Se5S (C2, #5) was studied in HSE06, where its calculated E_g (direct) equals 1.448 eV.

TiCoLa2O6 (P4/mmm, #123) was studied in PBEsol, where its cell parameter a equals 3.876 angstrom, its lattice constant c equals 7.571 angstrom, its crystal density equals 7.016 g/cm3 and its avg. NN distance r_NN equals 2.050 angstrom.

tetragonal rutile SnO2 (+2% biaxial strain in the (001) plane) was studied in LDA (remark: without LO-TO splitting), where its top zone-centre optical mode equals 721 cm⁻¹. When unstrained SnO2 (rutile, P42/mnm) is measured, the highest zone-centre phonon is 782 cm⁻¹ (single crystal, B2g, Raman active).

Within PBEsol, β-brass (ZnCu) is found to have a mean atomic volume of 12 A^3/atom. In experiments on it, the volume is 12.77 Å³/atom (diffraction).

Within r2SCAN, δ-ZrH2 is found to have a mean atomic volume of 9 A^3/atom. As measured, ZrH2 (I4/mmm) has a volume of 9.25 Å³/atom (diffraction).

Within rigid-ion Morse (force field), Sn2ZrBa3O9 (Cmmm, #65) (-1.5% biaxial strain in the (001) plane) is found to have an energy relative to the unstrained structure of 7.116 meV/atom and an avg. in-plane stress (+ = tension) of -5.499 GPa.

Within LDA, WC (F-43m) is found to have a mean atomic volume of 13 A^3/atom. In the lab, WC (P-6m2) shows a volume of 10.38 Å³/atom (300 K, diffraction).

GaAlN2 (P3m1) (-1% biaxial strain in the (0001) plane) was studied in GW (G0W0 from PBE), where its calculated electronic band gap equals 4.2 eV.